- CaS (P63/mmc, #194): PBE (remark: without LO-TO splitting) highest phonon wavenumber at q = 0 (without LO–TO splitting) 252 cm⁻¹; vs measured: CaS (Fm-3m): highest zone-centre phonon 232 cm⁻¹ (infrared spectroscopy)
- alpha-AlNaO2, -1% uniaxial strain along [1-100]: PBE (remark: without LO-TO splitting) highest phonon wavenumber at q = 0 (without LO–TO splitting) 656 cm⁻¹
- In4GaPSb4 (Cm): PET-MAD-S 1.6+D3(BJ) (machine-learned potential) (remark: without LO-TO splitting) highest phonon wavenumber at q = 0 (without LO–TO splitting) 300 cm⁻¹
- ordered Cd0.5Hg0.5Te (P-4m2, #115): PBE+D3 (remark: without LO-TO splitting) highest phonon wavenumber at q = 0 (without LO–TO splitting) 164 cm⁻¹
- ordered HfS0.5Se1.5 (P3m1, #156), +2% biaxial strain in the (0001) plane: MACE-MPA-0+D3(BJ) (machine-learned potential) (remark: without LO-TO splitting) highest phonon wavenumber at q = 0 (without LO–TO splitting) 287 cm⁻¹
- willemite-II Si3N4 (I-43d, #220), +3% biaxial strain in the (001) plane: PBE (remark: without LO-TO splitting) highest phonon wavenumber at q = 0 (without LO–TO splitting) 874 cm⁻¹; vs measured: unstrained Si3N4 (P63/m): highest zone-centre phonon 1047 cm⁻¹ (Raman)
- PdCo2Si6 (P-3m1, #164): PET-OMat-S (machine-learned potential) (remark: without LO-TO splitting) highest phonon wavenumber at q = 0 (without LO–TO splitting) 368 cm⁻¹
- cubic HfSrO3 (Pm-3m, #221), at 5 GPa: RPBE (remark: without LO-TO splitting) highest phonon wavenumber at q = 0 (without LO–TO splitting) 593 cm⁻¹